Computed values

Within PBEsol, TaMo2N3 (space group R32, No. 155) is found to have a formation energy of -0.78 eV/atom.
Within r²SCAN+rVV10, CaMgPF (space group P4/nmm, No. 129) is found to have an elastic constant C33 of 93.62 GPa, an elastic constant C44 of 23.75 GPa, a Poisson's ratio (Hill average) of 0.277, a longitudinal speed of sound in a polycrystal of 6.337 km/s, a transverse speed of sound in a polycrystal of 3.520 km/s and an elastic Debye temperature of 447.8 K.
Co3AgAl4 (space group Im-3m) was studied in PBEsol, where its formation energy equals -0.38 eV/atom.
Within SOGGA, NaHg2GaS4 (space group I-42m, No. 121) (biaxial ε∥ = +2.25%, (001) plane) is found to have a volume of 23.8 Å³/atom.
ordered Sr0.5Ca0.5YO4 (space group Cm, No. 8) was studied in r²SCAN, where its density equals 4.248 g/cm³, its mean distance to the nearest neighbour equals 1.943 Å, its lattice constant a equals 14.22 Å, its lattice constant b equals 3.787 Å, its lattice constant c equals 6.810 Å and its β of the conventional cell equals 112.5 °.
In the lab, unstrained FePt3 (Cu3Au type, Pm-3m) shows an ordered moment of 3.3 μB (for Fe, 0 K, saturation moment). Within mBEEF, L12 FePt3 (space group Pm-3m) (-0.8% uniaxial strain along [111]) (remark: not the ground state) is found to have a density of states within about 0.2 eV of the Fermi level of 0.832 states/eV per atom, a mean Fermi velocity of 4.142 10⁵ m/s, a spin polarisation near the Fermi level of -21.47 %, a largest spin moment on one atom of 3.488 μB, an energy relative to the unstrained cell of 0.841 meV/atom and a uniaxial stress, positive in tension of -2.449 GPa.
InScGe2O7 (space group C2, No. 5) (ordered C2 structure with 33% unlike-atom pairs) was studied in r²SCAN, where its energy relative to the C2 order with 100% unlike pairs equals 1.871 meV/atom.
Measurements on SrV10O15 (Cmce) find a = 11.574, b = 9.915, c = 9.324 Å (diffraction, on the paper's own axes). SrV10O15 (space group Cmce) (+2% uniaxial strain along [010]) was studied in PBEsol, where its lattice constant a equals 11.33 Å, its lattice constant b equals 9.720 Å, its lattice constant c equals 9.233 Å, its density equals 5.468 g/cm³, its mean distance to the nearest neighbour equals 1.958 Å and its shortest distance from O to its first shell of neighbours equals 1.878 Å.